Simulation summary

At the GW (G₀W₀@r2SCAN) level, spinel CdIn<sub>2</sub>S<sub>4</sub> (start: r²SCAN) shows a computed energy gap of 2.4 eV. As measured, it has a band gap of 2.35 eV (single crystal, room-temperature optical absorption). At the r²SCAN level, monoclinic ZnAs<sub>2</sub> shows a lattice thermal conductivity κ<sub>a</sub> at 300 K from r2SCAN BTE calculations of 9.68 W m-1 K-1, a component of the lattice thermal conductivity tensor along b at 300 K (DFT-r2SCAN, BTE) of 9.36 W m-1 K-1, a κ<sub>L</sub>,c(300 K) from DFT (r2SCAN) + phonon BTE of 12.29 W m-1 K-1, a Λ at κ<sub>cum</sub>/κ<sub>L</sub> = 0.5 (r2SCAN phonon BTE, 300 K) of 195.1 nm, an isotope-pure κ<sub>ph</sub> at T = 300 K, averaged over directions (BTE, r2SCAN) of 10.53 W m-1 K-1 and a Γ<sub>4ph</sub>/Γ<sub>total</sub> of heat-carrying phonons (r2SCAN, 300 K) of 6.9 %. At the r2SCAN+U+rVV10 level, Li<sub>3</sub>Mn<sub>2</sub>Cl<sub>8</sub> in P2/c (temperature: 300) (remark: without scattering by spins) shows a lattice thermal conductivity along the most conductive direction at 300 K (BTE, r2SCAN+U) of 1.69 W m-1 K-1, a r2SCAN+U BTE mean phonon thermal conductivity at 300 K neglecting phonon-isotope scattering of 1.25 W m-1 K-1, a κ<sub>L</sub> along a at 300 K (BTE, r2SCAN+U) of 0.72 W m-1 K-1, a lattice contribution to the thermal conductivity along b at 300 K (Peierls–Boltzmann equation, r2SCAN with a Hubbard U correction) of 1.69 W m-1 K-1 and a κ<sub>L</sub> along c at 300 K (r2SCAN+U, phonon BTE) of 1.32 W m-1 K-1. At the r2SCAN+DMFT at 600 K with U = 6 eV, J = 0.45 eV and a fixed double counting level, La<sub>3</sub>Mn<sub>4</sub>Sn<sub>4</sub> in Immm (u: 6.0, j: 0.45, double counting: fixed, bands: r2scan, kelvin: 600) shows a resistivity change with the assumed scattering rate scaled by 0.1 of 2 %, a thermoelectric power factor S²σ of the paramagnetic phase at 600 K from DMFT of 0.6 μW/(cm K²) and a paramagnetic DMFT electronic thermal conductivity at 600 K of 5.0 W m-1 K-1.